Calculated properties

According to r2SCAN+rVV10, TiHfS2Se2 [P3m1] has a mean atomic volume of 22.6 A^3/atom. According to r2SCAN meta-GGA, Hf2N2S [Immm] (-3.6% uniaxial strain along [010]) has a mean atomic volume of 16.2 A^3/atom. At the r2SCAN meta-GGA level, ordered Mg0.875Cd0.125O [Pmmm] shows a mean atomic volume of 9.8 A^3/atom. According to DFT (PBEsol), cubic BAs [F-43m] (at 3 GPa) has a mean atomic volume of 13.3 A^3/atom. As measured, BAs (F-43m) at ambient pressure has a volume of 13.63 Å³/atom (diffraction). According to r2SCAN+SOC, barium gold gallium germanide (BaAu2GaGe) [I-4m2] (-1.5% biaxial strain in the (110) plane) has a mean atomic volume of 22.8 A^3/atom. At the HSE06 hybrid DFT level, Hf2GaC [R-3m] (+0.75% uniaxial strain along [11-20]) shows a mean atomic volume of 16.3 A^3/atom. At the r2SCAN+rVV10 level, rubidium iodide (RbI) [P63/mmc] shows a mean atomic volume of 48.7 A^3/atom. Experiment gives RbI (Fm-3m) a volume of 49.47 Å³/atom (diffraction). According to AM05, intermetallic MgZn5 [P-62m] has a mean atomic volume of 15.3 A^3/atom. At the HSE03 level, BaLaZn2Si2 [P-3m1] shows a mean atomic volume of 24.8 A^3/atom. At the r2SCAN meta-GGA level, InNa2SbI5Br [P1] shows a mean atomic volume of 39.9 A^3/atom. According to DFT-LDA, NaBeBi [P63/mmc] has a mean atomic volume of 23.1 A^3/atom. According to HSE06 hybrid DFT, In3SbP3As [Amm2] has a mean atomic volume of 25.7 A^3/atom. According to DFT (PBEsol), intermetallic CoNi3Pd2 [P2/m] has a mean atomic volume of 11.9 A^3/atom. At the r2SCAN meta-GGA level, lead tin telluride (PbSnTe2) [R3m] (-2.4% uniaxial strain along [1-100]) shows a mean atomic volume of 35.1 A^3/atom. At the WC level, Ru2PtAl3 [P4/mmm] shows a mean atomic volume of 13.6 A^3/atom. At the SevenNet-l3i5 (machine-learned potential) level, ilmenite-type MnZnO3 shows a mean atomic volume of 10.3 A^3/atom. According to PET-OMat-S+D3(BJ) (machine-learned potential), Cu2Ga2STe3 [C2] has a mean atomic volume of 24.5 A^3/atom. At the r2SCAN meta-GGA level, platinum sulfide (PtS2) [Fd-3m] shows a mean atomic volume of 20.8 A^3/atom. When PtS2 (P-3m1) is measured, the volume is 18.26 Å³/atom (diffraction). According to DFT (PBEsol), ordered Al0.75In0.25Se [Pm-3m] (-0.8% uniaxial strain along [110]) has a mean atomic volume of 21.0 A^3/atom. At the DFT (PBEsol) level, YSbO3 [R3m] shows a mean atomic volume of 17.4 A^3/atom. According to r2SCAN meta-GGA, Cd3MgSe2Te2 [Cmm2] has a mean atomic volume of 31.4 A^3/atom. At the DFT (PBEsol) level, anatase-type ZrO2 [I41/amd] shows a mean atomic volume of 14.2 A^3/atom. As measured, ZrO2 (P21/c) has a volume of 11.73 Å³/atom (298 K, diffraction). According to r2SCAN+SOC, intermetallic Pd2CuSn4 [R-3m] (at 2 GPa) has a mean atomic volume of 20.3 A^3/atom. At the HSE06 hybrid DFT level, strontium sulfide (SrS3) [P-421m] shows a mean atomic volume of 22.5 A^3/atom.